Calculated properties

With HISS, we obtain for NbRhNi₂ in P4/mmm, tetragonal a mean density of states in a window of roughly ±0.4 eV centred on EF of 0.338 states/eV per atom.
Calculations on a (110) film of LaSc2Al3 (about 12 Å thick (on the ordered crystal's own axes)) with HSE06 yield a mean density of states in a window of roughly ±0.2 eV centred on EF of 0.335 states/eV per atom.
Calculations on Cs4Au4I3Br9 in Amm2 with PBEsol yield an average volume per atom of 35 Å³/atom.
Calculations on a thin film exposing the (100) face of Sr₂ZnPAs (thickness ≈ 14 Å, indices referred to the ordered cell, Bi substituted for the outermost P) with HSE12+SOC (remark: doubtful: this k-mesh is coarse for a metal) yield a work function φ of 3.1 eV.
With LDA, we obtain for a (100)-oriented surface of Rb₃Mn₂Br₇ in I4/mmm, tetragonal (film thickness 7.9 Å) (remark: not the ground state) a total magnetic moment per atom of 0.8 μB per atom.
Calculations on a (11-20)-oriented surface of FeCo₂ in P-3m1, trigonal (film thickness 7.9 Å) with r²SCAN yield a mean density of states in a window of roughly ±0.2 eV centred on EF of 0.589 states/eV per atom, a spin polarization around the Fermi energy of -54.26 % and a max. atomic spin moment ms of 3.171 Bohr magnetons.
With PBEsol, we obtain for the (11-20) surface of CaLaRh4In2 in P-6m2 (9.1 Å film) an E_surf of 1.2 J/m2.
With rVV10, we obtain for Bi-site Cd (CdBi) in Ca₂Bi₂Se₅ in P-3m1, trigonal (on 1 of 8 sublattice sites) a substitutional energy of 0.7 eV.
Calculations on a (001)-oriented surface of powellite (CaMoO₄) (film thickness 5.7 Å) with HSE06@PBE yield a computed direct gap Eg,dir of 5.510 eV. Measurements on bulk CaMoO4 (tetragonal scheelite, I41/a) find a band gap of 3.79 eV (powder, UV-vis diffuse reflectance).
Calculations on Cd substituting for Ag (13-fold site) in Ag2Cu3 in P4/nmm (1 in 16) with r²SCAN yield a substitutional energy of -0.2 eV.
With PBEsol, we obtain for Y₃PS₂ in P-3m1, trigonal a computed bandgap energy of 0.0 eV.
With LDA, we obtain for Al-site Sn (SnAl) in ZrCu₄Al in F-43m, cubic (on 1 of 4 sublattice sites) a mean density of states in a window of roughly ±0.4 eV centred on EF of 0.614 states/eV per atom.